hexagonal ScTiPbN in P63mc by DFT-HSE06 (remark: doubtful: it includes the strain energy of another functional's geometry) -> relative energy vs. the P-3m1 ordering with 0% heteroatomic pairs 17.65 meV per atom
rhombohedral TaW6Al in R-3m by DFT-PBEsol -> calculated band gap Eg 0.0 eV
ScIn3N4 in Pm-3m by DFT (LDA) -> Voigt–Reuss–Hill shear modulus 114.2 GPa, modulus of elasticity (Hill average) 288.0 GPa, C11 323.2 GPa, C12 139.6 GPa, C44 132.2 GPa
MnAu9Co2 in P4/mmm by PET-OMat-S (machine-learned potential) (remark: without LO-TO splitting) -> top zone-centre optical mode 152 1/cm
orthorhombic Cu2Ga4AsPSe4 in C222 by PET-OMAD-S (machine-learned potential) -> enthalpy of formation -0.4 eV per atom
orthorhombic CsMg2Cu2As3 in Pmmm by DFT-r2SCAN -> ρ_calc 4.728 g/cm³, avg. NN distance rNN 2.689 Å, lattice constant a 3.927 Å, lattice constant b 4.360 Å, c 10.94 Å, mean distance between the copper site and the 8 closest atoms 2.756 Å
cubic ScMn2 in Fd-3m by DFT-PBEsol -> near-Fermi-level density of states (DOS, window half-width ≈ 0.2 eV) 1.286 states/eV per atom, degree of spin polarisation around EF 21.55 %
InAlPSb in P-4m2, on the lattice of GaAlPSb by DFT-r2SCAN -> K0 96 GPa
tetragonal Co2WGe3 in P-4m2 by DFT-r2SCAN -> mean atomic volume 15 Å³ per atom
trigonal MgS in P3m1 by DFT-r2SCAN -> mean atomic volume 23 Å³ per atom [experimental value: MgS (Fm-3m): volume = 17.61 Å³/atom (diffraction)]
trigonal GaAlPAs in P3m1, ε_biax = +3% in the (0001) plane by DFT-PBEsol -> mean atomic volume 23 Å³ per atom
anatase HfO2 by HSE06@PBE -> calculated band gap Eg 6.3 eV [experimental value: HfO2 (phase not stated): band gap = 5.68 eV (approximate value)]
CdAc2O4 in I4/mmm by DFT-PBEsol -> ρ_calc 9.051 g/cm³, avg. NN distance rNN 2.223 Å, lattice constant a 4.225 Å, c 12.96 Å, mean distance between the cadmium site and the 4 closest atoms 2.112 Å
monoclinic C2H9N4S4P in Cc by rVV10 -> enthalpy of formation -0.2 eV per atom
tetragonal CaTiO3 in I4/mcm, -1.5% uniaxial strain along [110] by DFT-HSE06 (remark: doubtful) -> reciprocal of the direction-averaged inverse hole effective mass 1.723 m₀
tetragonal VIr2Zn in P4/mmm by DFT-PBEsol (remark: without LO-TO splitting) -> top zone-centre optical mode 293 1/cm
BaSrHf2O6 in R3m, on the lattice of BaSrTi2O6 by DFT-HSE06 -> calculated band gap Eg 5.5 eV
tetragonal WAu4 in I4/mmm by SevenNet-l3i5 (machine-learned potential) (remark: doubtful: it relaxed to a cell whose proportions differ from the given one's by over 8%) -> mean atomic volume 18 Å³ per atom
orthorhombic AgScInAl in Pmmm by DFT-r2SCAN -> near-Fermi-level density of states (DOS, window half-width ≈ 0.2 eV) 0.489 states/eV per atom, avg. Fermi velocity vF 6.561 10⁵ m/s
orthorhombic ordered Ge0.4Si0.6 in Imma, ε_biax = +2% in the (010) plane by DFT-r2SCAN -> reciprocal of the direction-averaged inverse hole effective mass 0.161 m₀, E_strained − E_unstrained 10.17 meV per atom, average in-plane stress (σxx + σyy)/2 (tensile > 0) 3.854 GPa
orthorhombic TaSe5 in Cmcm by r²SCAN+D3(BJ)-ATM -> mean atomic volume 25 Å³ per atom
trigonal In3NP2 in P3m1 by DFT-PBEsol -> K0 77 GPa
hexagonal Fe3InSn2 in P6/mmm, external pressure of 4 GPa by DFT-r2SCAN -> near-Fermi-level density of states (DOS, window half-width ≈ 0.4 eV) 0.401 states/eV per atom, maximum local spin moment 2.312 μB
monoclinic HfIn2F8 in C2/m by DFT-PBEsol -> mean atomic volume 18 Å³ per atom